Simulation summary

With GGA-PBEsol, we obtain for Mg2ZnO3 (P-3m1) (+1% biaxial strain in the (11-20) plane) (remark: without LO-TO splitting) a highest-frequency Γ mode without LO–TO splitting of 606 1/cm.

With GGA-PBEsol, we obtain for HfZrGe2O8 (P-4m2) a static relative permittivity of 12.7.

Measurements on LiTaO3 (R3c) find a volume of 10.56 Å³/atom (diffraction). With GGA-PBE, we obtain for ferroelectric LiTaO3 (R3c) a cell volume per atom of 10.7 Å³/atom.

Calculations on Ti (P6/mmm) with r²SCAN (remark: without LO-TO splitting) yield a highest-frequency Γ mode without LO–TO splitting of 237 1/cm.

With vdW-DF2, we obtain for ordered Hf0.25Ti0.75Si (#47) (under biaxial strain of +1.5% in the (001) plane) a calculated bandgap energy of 0.00 eV.

Calculations on CuH12N2O6Sn (#2) (under biaxial strain of +3% in the (100) plane) with PBEsol+D3(BJ) yield a magnetic moment of 0.05 μB per atom.

Calculations on CuAu-I ordered In0.5Ga0.5As (#115) with GGA-PBEsol (remark: without LO-TO splitting) yield a highest-frequency Γ mode without LO–TO splitting of 237 1/cm.

With GGA-PBEsol, we obtain for Al2COZr4 (#164) a D_calc of 5.660 g/cc, an average nearest-neighbor distance ⟨dNN⟩ of 2.437 angstrom, a unit-cell edge length a of 3.245 angstrom, a unit-cell edge length c of 14.38 angstrom and an average Zr-site bond length (3 nearest neighbors) of 2.271 angstrom.

With HSE06@PBE, we obtain for Br2KPPb2 (#187) (P = 2 GPa) a calculated bandgap energy of 0.36 eV.

With WC, we obtain for Zr2Fe3Ge (P63/mmc) (+3% uniaxial strain along [0001]) a DOS within ~0.4 eV of EF of 0.658 states/eV per atom, a spin polarisation near the Fermi level of -5.74 % and a highest spin magnetic moment among all atomic sites of 1.745 Bohr magnetons.

With GFN1-xTB (tight binding), we obtain for In2PAs (P-4m2) (+1.5% biaxial strain in the (001) plane) a frequency of the lowest Γ-point optical mode (negative values denote imaginary frequencies) of 36.78 1/cm.

Calculations on MoN2Nb (#164) with PET-OMAD-S (machine-learned potential) yield a ΔEf of -0.89 eV atom⁻¹.

Calculations on MoO8TaV (#1) (P1-type order, 80% pairs of dissimilar atoms) with r²SCAN yield a ΔEf of -2.49 eV atom⁻¹.

In experiments on SSeW (alloy, P63/mmc), the optical gap is 1.77 eV (1 layer, micro-photoluminescence peak). With GFN1-xTB (tight binding), we obtain for SSeW (#156) a calculated minimum direct band gap of 1.546 eV.

Calculations on Li3Fe3PdO8 (R-3m) (+1.6% biaxial strain in the (0001) plane, other dimensions held) with DFT-LDA yield a magnetic moment of 0.92 μB per atom.

As measured, La5Si3 (I4/mcm) has a volume of 28.05 Å³/atom (diffraction). With PET-OMat-S (machine-learned potential), we obtain for La5Si3 (I4/mcm) a cell volume per atom of 27.9 Å³/atom.